## fluorite-type F2Mg
AM05 results
V/N: 10.1 Å³/atom
experiment: F2Mg (P42/mnm): volume 10.88 Å³/atom (diffraction)

## wurtzite InSb (space group P6_3mc), (11-20) surface plane, film 4.6 angstroms in thickness
DFT-LDA results
ionisation energy: 5.09 eV
experiment: InSb (F-43m): ionisation energy 4.77 eV

## chalcopyrite As2CdSn
DFT (PBE) results
unit-cell edge length a: 6.212 Å
c: 12.20 Å
ρ: 5.377 g/cc
mean NN distance: 2.668 Å
mean nearest-neighbour (NN) distance of arsenic for a coordination number of 4: 2.673 Å
experiment: a = 6.092 Å (chalcopyrite, X-ray diffraction), density 5.716 g/cm³ (chalcopyrite, 298 K, X-ray)

## L10 PdPt, (110) surface plane, film 9.7 angstroms in thickness
r2SCAN meta-GGA results
surface formation energy: 1.90 J/m^2

## Cu2IN (space group I-4m2)
DFT-LDA results
V/N: 18.6 Å³/atom

## Ge2Nb (space group I4/mmm), (001) surface plane, film 12.7 angstroms in thickness
DFT (PBEsol) results
density of electronic states g(E) within roughly 0.2 eV on either side of the Fermi level: 0.342 states/eV per atom

## B2MgS6Sr2 (space group C2/m), (100) surface plane, film 9.7 angstroms in thickness
DFT (PBE) results
electron affinity χ: 2.41 eV

## Ge2P3Si (space group Cm), 2D slab, layer number N = 1
RPBE+D3 results
remark: doubtful: it includes the strain energy of another functional's geometry
E_f: 0.00 eV atom⁻¹

## In8AlGaP2As8 (space group Pm)
DFT (PBE) results
formation energy referenced to the R3m phases of In4AlPAs4 and In4GaPAs4: 0.474 meV/atom

## Ge3Si (space group R3m), (11-20) surface plane, 4.0 Å thick hydrogen-passivated film
HSE06@PBE results
theoretical min. direct gap: 2.803 eV

## Ir2Se3 (space group Pbcn)
DFT (PBE) results
theoretical occupied-unoccupied gap: 0.101 eV

## Pt2NiCd (space group C2/m), (010) surface, 8.3 Å film
r2SCAN meta-GGA results
remark: doubtful: it includes the strain energy of another functional's geometry
surface formation energy: 1.75 J/m^2